compound & space group & system & method & remark & result & observed \\
\hline
MgNb2S4 & Pnnm & - & PET-OMat-S (machine-learned potential) & - & K0 83 GPa & - \\
Ac2SeTeCl2 & P-3m1, #164 & - & DFT-r2SCAN & - & average electron effective mass 0.35 m₀ & - \\
AgSe & I4/m & +2.4% uniaxial strain along [001] & DFT-r2SCAN & - & DOS near EF (about ±0.2 eV) 0.349 states/eV per atom; energy relative to the unstrained structure 4.943 meV atom⁻¹; σ (uniaxial, tension positive) 2.649 GPa & - \\
RhSnTe & P21/c, #14 & +3% biaxial strain in the (010) plane & MACE-MPA-0 (machine-learned potential) & - & energy relative to the unstrained structure 16.94 meV atom⁻¹; mean in-plane stress σ∥ (positive = tensile) 3.746 GPa & - \\
ZnTe & P42/mnm, #136 & - & r2SCAN+D3(BJ) & - & V/N 29.6 Å³/atom & ZnTe (F-43m): volume 28.22 Å³/atom (diffraction) \\
Cr2Al & P-3m1, #164 & spins up-up-down & DFT-HSE06 & doubtful: it includes the strain energy of another functional's geometry & energy relative to the ferromagnetically initialized state -0.001 meV per Cr atom & - \\
chalcopyrite CuBSe2 & I-42d, #122 & - & DD-RSH-CAM & - & computed band-gap energy 2.63 eV & - \\
ordered HgTl2Se0.5S0.5 & P2/m, #10 & - & DFT-r2SCAN & - & GH 5.89 GPa; E_VRH 15.49 GPa; Poisson's ratio from the Hill-averaged bulk and shear moduli 0.316; polycrystalline longitudinal elastic wave velocity vl 1.594 km s⁻¹; vt (polycrystal) 0.828 km s⁻¹; Debye temperature derived from elastic moduli 86.76 K & - \\
Y5Te7 & C2/m & - & DFT-HSE06 & - & DOS near EF (about ±0.4 eV) 0.224 states/eV per atom & - \\
ordered CdS0.5Se0.5 & R-3m, #166 & +1.5% shear strain between [1-100] and [11-20] & HSE12s & - & computed band-gap energy 0.68 eV & - \\
CdGd3O & R-3m, #166 & - & DFT-r2SCAN & - & V/N 22.6 Å³/atom & - \\
Ti & Pm-3n, #223 & - & AM05 & - & total magnetic moment per atom 0.36 μB per atom & - \\